Calculated properties

Q: What does PBEsol give for WTiN [R3m]?
A: The resistivity times mean free path, ρλ (mean over directions) is 10.19 10⁻¹⁶ Ω m², the resistivity times mean free path, ρλ (in the basal plane) is 10.45 10⁻¹⁶ Ω m², the resistivity times mean free path, ρλ (along c) is 9.709 10⁻¹⁶ Ω m², the Poisson's ratio (Hill average) is 0.354, the longitudinal speed of sound in a polycrystal is 5.855 km/s and the transverse speed of sound in a polycrystal is 2.786 km/s.

Q: What does revTPSS give for PtAl5 [P4/mmm] (on the lattice of NiAl5)?
A: The density of states within about 0.2 eV of the Fermi level is 0.356 states/eV per atom.

Q: What does SCAN give for NaAsCO [R3m]?
A: The hole mass (harmonic mean over directions) is 1.444 m_e.

Q: What does PBEsol give for MgZn2O3 [I-4m2] (+2% isotropic strain within the (100) plane)?
A: The energy relative to the unstrained cell is 6.255 meV/atom and the mean in-plane stress, positive in tension is 4.399 GPa.

Task: estimate the HSE06@PBE result for AlSb [F-43m].
Answer: computed smallest direct gap 2.252 eV
Experiment gives it a smallest direct gap of 2.2 eV (zincblende, 300 K).

Q: What does PBEsol give for LiIO3 [P63]?
A: The lattice constant a is 5.404 Å, the lattice constant c is 5.062 Å, the density is 4.717 g/cm³ and the mean distance to the nearest neighbour is 1.881 Å.
In experiments on LiIO3 (P63), a = 5.478, c = 5.17 Å (diffraction) and the density is 4.502 g/cm³ (305 K).

Q: What does PBEsol give for rock-salt HfN [Fm-3m] (under 6 GPa)?
A: The volume is 11.1 Å³ per atom.
Experimentally, HfN (Fm-3m) at ambient pressure has a volume of 11.53 Å³/atom (diffraction).

Task: estimate the PBE result for Al [Fm-3m] (under uniaxial strain of -2% in the [001] direction).
Answer: density of states within about 0.2 eV of the Fermi level 0.409 states/eV per atom, mean Fermi velocity 14.37 10⁵ m/s, Drude plasma energy (mean over directions) 12.41 eV, Drude plasma energy (in the basal plane) 12.49 eV, Drude plasma energy (along c) 12.26 eV and resistivity times mean free path, ρλ (mean over directions) 5.104 10⁻¹⁶ Ω m²
As measured, unstrained Al (Fm-3m) has a plasma energy of 15.2 eV (from fit of measured dielectric function to free-electron model, optical), a plasma energy of 12.5 eV (Drude fit to optical data), a plasma energy of 12.5 eV (by fitting optical data) and a product of resistivity and mean free path of 7.6 10⁻¹⁶ Ω m² (single crystal, by Fuchs' model, residual resistivity against thickness).